{"formula": "ScClF2", "sg": "P4/mmm", "xc": "r2SCAN meta-GGA", "ε_∞": 2.60, "lowest optical phonon frequency [1/cm]": 79, "maximum zone-center phonon frequency with LO-TO splitting [1/cm]": 625, "highest principal index of refraction": 1.77, "largest principal Born effective charge of Sc [e]": 4.65}
{"formula": "Sr3MgTiN4", "sg": "#52", "xc": "r2SCAN meta-GGA", "calculated VBM–CBM gap [eV]": 2.3}
{"formula": "fergusonite lanthanum niobate", "xc": "r²SCAN+rVV10", "atomic volume [Å³/atom]": 14, "expt.": "volume = 13.85 Å³/atom (diffraction)"}
{"formula": "CsCl-type TaRu", "xc": "r2SCAN meta-GGA", "mass per unit volume [g/cm^3]": 14.84, "energy relative to competing phases [meV atom⁻¹]": 98, "cohesive energy E_c [eV per atom]": 7.46, "electronic DOS g(E_F) [per eV per atom]": 0.99, "expt.": "TaRu (L1_0, P4/mmm): density = 14.83 g/cm³"}
{"formula": "LaAgCdAs2", "sg": "P3m1", "xc": "r2SCAN meta-GGA", "ε_∞": 14.76}
{"formula": "ThAgPO", "sg": "#129", "xc": "r2SCAN meta-GGA", "ΔE_f [eV per atom]": -2.1}
{"formula": "fluorite-type LuH2", "sg": "Fm-3m", "xc": "r²SCAN+rVV10, for the best-conducting or the mean polarisation", "interband onset energy (interband ε₂ = 1, best-conducting or average polarisation) [eV]": 2.40, "lowest plasmon energy ħω_p (highest-conductivity or averaged polarization) [eV]": 1.83}
{"formula": "VO2(OH)", "sg": "Cc", "xc": "r2SCAN meta-GGA", "mass per unit volume [g/cm^3]": 3.58, "energy relative to competing phases [meV atom⁻¹]": 53, "cohesive energy E_c [eV per atom]": 5.10}
{"formula": "NaGaSn", "sg": "#187", "xc": "r2SCAN meta-GGA", "atomic volume [Å³/atom]": 23}
{"formula": "CuTeSCl", "sg": "#14", "xc": "r²SCAN+rVV10", "ΔE_f [eV per atom]": -0.4}
{"formula": "KCuSe", "sg": "P63/mmc", "xc": "r2SCAN meta-GGA", "atomic volume [Å³/atom]": 24, "expt.": "volume = 24.06 Å³/atom (diffraction)"}
{"formula": "Ba2ZrTiO6", "sg": "#99", "xc": "r2SCAN meta-GGA", "static relative permittivity": 53}